DFT results

SnRu₂Ba in R3̄m, #166 by MACE-MPA-0 (machine-learned potential) => average volume per atom 26 Å³ per atom
Hf3TaS6TeSe in Cm by rVV10 => average volume per atom 24 Å³ per atom
SnGa₃Ba₂ in Pmm2, #25 by PBEsol => average volume per atom 29 Å³ per atom
LiNaCs₂Se₂ in P4̄m2, #115 by PBEsol => average volume per atom 31 Å³ per atom
AlGa₃PAs₃ in Amm2, #38 by r²SCAN => average volume per atom 22 Å³ per atom
CsCuSe in Cmcm by LDA => average volume per atom 34 Å³ per atom
SnS2 in I4/mcm by PET-OMAD-S (machine-learned potential) => average volume per atom 22 Å³ per atom
Al₂BaC₂ in P3̄m1, #164 by PBEsol => average volume per atom 15 Å³ per atom
Zn₃LiPd₂Y₆ in I4mm, #107 by GAM => average volume per atom 24 Å³ per atom
ZnSc₃O in P6₃/m, #176 by PBEsol+U => average volume per atom 16 Å³ per atom
Ag₃ZnPt₄La₂ in C222, #21, biaxial ε_∥ = -2%, (100) plane by SevenNet-l3i5 (machine-learned potential) => average volume per atom 20 Å³ per atom
MgAl2TiO6 in R3, -1.2% uniaxial strain along [0001] by PBEsol => average volume per atom 9 Å³ per atom
ZnAgY₄ in P4/mmm, #123 by LDA => average volume per atom 24 Å³ per atom
WZnAl2 in I-4m2 by rMS-RPBEl => average volume per atom 15 Å³ per atom
AlCdZnNaSe₃S in P1, #1 by r2SCAN0 => average volume per atom 25 Å³ per atom
ordered Mg₀.₅Zn₀.₅Ag in Fm3̄m, #225 by WC => average volume per atom 16 Å³ per atom [experimental value: volume = 16.78 Å³/atom (diffraction)]
1T-VTe₂, biaxial ε_∥ = -4.5%, (0001) plane by r2SCAN+D3(BJ) => average volume per atom 25 Å³ per atom [experimental value: unstrained VTe2 (C2/m): volume = 24.47 Å³/atom (diffraction)]
AgCo₂Si₂ in P4/mbm, #127 by r²SCAN => average volume per atom 12 Å³ per atom
NiPt5Fe2 in I4/mmm, -3.6% biaxial strain in the (001) plane by HSE06 => average volume per atom 14 Å³ per atom
InTaO4 in Cmmm, +2% uniaxial strain along [100] by PET-OMat-S (machine-learned potential) => average volume per atom 13 Å³ per atom [experimental value: unstrained InTaO4 (P2/c): volume = 11.98 Å³/atom (diffraction)]
Au₃Sc₄ in R3̄m, #166 by SevenNet-l3i5 (machine-learned potential) => average volume per atom 22 Å³ per atom
CuRh₂W in I4/mmm, #139 by PET-OMat-S (machine-learned potential) => average volume per atom 14 Å³ per atom
SnTiS₃Te in P3m1, #156 by r2SCAN+D3(BJ) => average volume per atom 23 Å³ per atom
CoZr₂Si₂ in C2/m, #12, -3% axial strain in the [100] direction by PET-OMat-S (machine-learned potential) => average volume per atom 16 Å³ per atom
CSi₇ in Amm2, #38 by PBEsol => average volume per atom 17 Å³ per atom
PtTa in Pmma, #51 by r²SCAN => average volume per atom 16 Å³ per atom
A15 V₃Ge, +1.2% axial strain in the [110] direction by PBEsol => average volume per atom 13 Å³ per atom [experimental value: unstrained V3Ge (Pm-3n): volume = 13.48 Å³/atom (diffraction)]
KNa2VSe4 in I-42m by PBEsol => average volume per atom 29 Å³ per atom
HfSi3CGe3 in R3m by GFN1-xTB (tight binding) => average volume per atom 21 Å³ per atom
VMoSiGe in Pmm2 by LDA => average volume per atom 14 Å³ per atom
NbBiSr₂O₆ in C2/m, #12 by HSE06 => average volume per atom 15 Å³ per atom
AlGaInP₂As in Cm, #8 by PBEsol => average volume per atom 23 Å³ per atom